As measured, CuAsS (Pnma) has a formation enthalpy of -64.3 kJ/mol (at 298 K, by electromotive force measurements). When lautite (CuAsS) is calculated with the RPA on formation and cohesion (on r2SCAN's orbitals), the RPA atomization energy per atom is 3.17 eV per atom and the compound formation energy from RPA total energies is -0.24 eV per atom.
We ran DFT (r2SCAN) on the (11-20) surface of Er1 Mg3 Ni8 (#160) (nonmagnetic calculation) and found that its surface energy σ is 1.90 J/m².
When Suzuki phase Li6MgBr8 is calculated with diffusion Monte Carlo on cohesion (with LDA's fixed nodes), the cohesive energy E_coh from diffusion quantum Monte Carlo is 3.28 eV per atom.
We ran r2SCAN+rVV10 on Li2HgCl4 (I-42m) and found that its total magnetic moment per atom is 0.00 μB/atom.